| Crystal | Space group | experiment | Method | Cell volume per atom [A^3/atom] |
|---|---|---|---|---|
| CuNbTe2 | P6_3mc, No. 186 | - | DFT-r2SCAN | 23.3 |
| aluminum arsenate (AlAsO4) | P3_121, No. 152 | volume = 13.68 Å³/atom (diffraction) | r²SCAN+rVV10 | 13.3 |
| Hf3CoSi3 | C2/m | - | DFT-r2SCAN | 15.8 |
| Hf3Co2Zn3 | Cmcm | - | DFT-r2SCAN | 15.9 |